DFT results

KAuCl2 (C2/m, monoclinic) by r2SCAN+SOC -> calculated smallest direct gap 3.889 eV
Cu2ZnSnS4 (P-42c), neutral S-on-Sn antisite, 32-atom cell, from the pure elements by hybrid DFT (HSE06) (remark: doubtful: it includes the strain energy of another functional's geometry) -> formation energy 4.19 eV
Sc2MnS4 (Fd-3m) by DFT (r2SCAN) (remark: not the ground state) -> largest spin moment on one atom 4.366 μB [experimental value: ordered moment 5.27 μB (cubic spinel, single crystal, for Mn, 1.38 K, single-crystal neutron diffraction refinement)]
Ta6NbN7 (Pm, monoclinic), Ti dopant on a Ta site (TiTa) (site 2 of 3), on 1 of 12 sublattice sites by PET-MAD-S 1.6 (machine-learned potential) -> substitution energy -1.50 eV